compound; space group; system; functional; remark; calculated min. direct gap [eV]; experiment
ScCu2InO4; No. 10; biaxial ε_∥ = +1%, (001) plane; PBEsol; -; 1.257; -
BiSbTe3; No. 12; -; PBE+D3(BJ); doubtful: the gap is so narrow that the bands may be crossed or inverted; 0.057; -
ordered Hg0.5Zn0.5Te; No. 115; -; AM05; doubtful: the gap is so narrow that the bands may be crossed or inverted; 0.127; -
Mg2Zn4SSe5; No. 156; biaxial ε_∥ = +1.6%, (0001) plane; HSE06@PBE; -; 2.426; -
hafnium(IV) sulfide; No. 186; -; HSE06; -; 2.772; -
ordered In0.5Al0.5N; No. 156; -; r2SCAN; -; 1.368; In0.5Al0.5N (alloy, wurtzite, P63mc): optical gap 2.56 eV (film, sputtered on sapphire, degenerate n-type 10^20-10^21 cm-3, Burstein-Moss shifted)
TaNbO5; No. 10; biaxial ε_∥ = -1.2%, (001) plane; HSE06@PBE; -; 4.702; -
ZrTiO4; I-4m2; -; HSE06; -; 3.979; ZrTiO4 (alloy, Pbcn): band gap 3.65 eV (diffuse reflectance at room temperature)
Pb3ZrSn2O9; Pmm2; +1% biaxial strain in the (001) plane; HSE06@PBE; -; 3.292; -
monoclinic LiYO2; P21/c; -1.2% uniaxial strain along [010]; PBEsol; -; 4.191; -
bismuth tellurium chloride; -; 2D sheet, -0.8% uniaxial strain along the shortest lattice vector; PBE; -; 1.852; -
ScTeCl; -; 2D sheet, uniaxially strained by +2% along a shortest lattice vector, transverse dimensions unchanged; HSEsol; -; 2.991; -
O3-lithium cobaltate; -; -; PW91; -; 1.160; -
BaSrHf2O6; No. 123; -1% uniaxial deformation along [110]; RPBE; -; 3.896; -
TiGeSiO6; No. 3; biaxial ε_∥ = -1%, (001) plane; HSE06; -; 6.180; -
Ba2ZrTiO6; No. 225; -; PBEsol; -; 2.304; -
aluminium nitride; No. 216; -; GLLB-SC; -; 6.361; AlN (F-43m): smallest direct gap 5.93 eV (film, spectroscopic ellipsometry)
TiNiSi; No. 216; +0.8% uniaxial deformation along [111]; PBEsol; -; 1.245; -
Sc2YInN4; No. 25; -; GW (G0W0@PBE); -; 1.470; -
beta-BiI; C2/m; -0.5% biaxial strain in the (100) plane; rev-vdW-DF2; -; 0.639; BiI (C2/m): band gap 0.12 eV (at 316 K, by angle-resolved photoemission, on a single crystal)
Ge4N4OS; No. 8; +2% uniaxial deformation along [010]; LDA; -; 2.577; -
Ga2Al3P2As3; No. 160; -; r2SCAN; -; 1.428; -
LuSi2TaO8; No. 119; -; HSEsol; -; 5.401; -
In2GaAlS6; No. 8; biaxial ε_∥ = +3%, (010) plane; GLLB-SC; -; 2.637; -